{"compound": "TaW6", "space_group": "R-3m", "method": "r²SCAN", "room-temperature resistivity [μΩ·cm]": 4.9}
{"compound": "orthorhombic Zr₂TaRu₆In₃", "space_group": "Cmmm, orthorhombic", "method": "AM05", "electronic density of states near the Fermi level (within about 0.4 eV) [states/eV per atom]": 0.577}
{"compound": "IrCu", "space_group": "R-3m", "method": "MACE-MPA-0 (machine-learned potential)", "enthalpy of formation [eV per atom]": 0.09}
{"compound": "rhombohedral ordered Hg₀.₂Cd₀.₈S₀.₂Te₀.₈", "space_group": "R3m, rhombohedral", "method": "r²SCAN", "electron effective mass m* [m_0]": 0.05}
{"compound": "monoclinic Pd₅In", "space_group": "P2/m, monoclinic", "method": "HSEsol", "calculated E_gap [eV]": 0.00}
{"compound": "orthorhombic BaAl₃", "space_group": "Pmmm, orthorhombic", "method": "HSE06", "remark": "doubtful", "mean magnitude of the group velocity on the Fermi surface [10⁵ m/s]": 8.624}
{"compound": "rhombohedral Cd₃Pb₂STe₄", "space_group": "R3m, rhombohedral", "method": "r²SCANh+SOC", "calculated direct band gap [eV]": 0.891}
{"compound": "monoclinic ScBiSb₂Se₂Te₄", "space_group": "Pm, monoclinic", "system": "+0.5% equibiaxial strain in (010)", "method": "r²SCAN+D3(BJ)", "strain energy E_s [meV atom⁻¹]": 0.276, "mean in-plane stress (negative in compression) [GPa]": 0.284}
{"compound": "tetragonal ordered Mg₀.₅Zn₀.₂₅Cd₀.₂₅Se", "space_group": "I4̄, tetragonal", "method": "r²SCAN", "volume [Å3/atom]": 26.0}
{"compound": "monoclinic Rb₂AuAgSe₂", "space_group": "C2/m, monoclinic", "method": "r²SCAN", "mean distance d_avg of the 2 nearest atoms from the Ag site [Å]": 2.504}
{"compound": "Zn5S4Se", "space_group": "Imm2", "method": "GGA-PBEsol", "bulk modulus B_0 [GPa]": 76}
{"compound": "rhombohedral BeHg₄S₃Te₂", "space_group": "R3m, rhombohedral", "method": "PET-MAD-S 1.6 (machine-learned potential)", "volume [Å3/atom]": 27.1}
{"compound": "tetradymite-type Sb₂SeTe₂", "method": "HSE06+D3(BJ)", "volume [Å3/atom]": 28.7, "observed": "volume = 30.32 Å³/atom (302 K, diffraction)"}
{"compound": "tetragonal Cs₂MgI₂Cl₂", "space_group": "I4/mmm, tetragonal", "system": "uniaxial [100] strain of -2.25%, laterally clamped", "method": "HISS", "calculated direct band gap [eV]": 5.056, "strain energy E_s [meV atom⁻¹]": 1.863, "axial stress under uniaxial loading (tensile positive) [GPa]": -0.741}
{"compound": "InAl5As3Sb3", "space_group": "P3m1", "system": "-1% biaxial strain in the (11-20) plane", "method": "sX-LDA", "calculated E_gap [eV]": 0.65}
{"compound": "trigonal NaGaSTe", "space_group": "P3̄m1, trigonal", "method": "rVV10", "calculated E_gap [eV]": 0.00}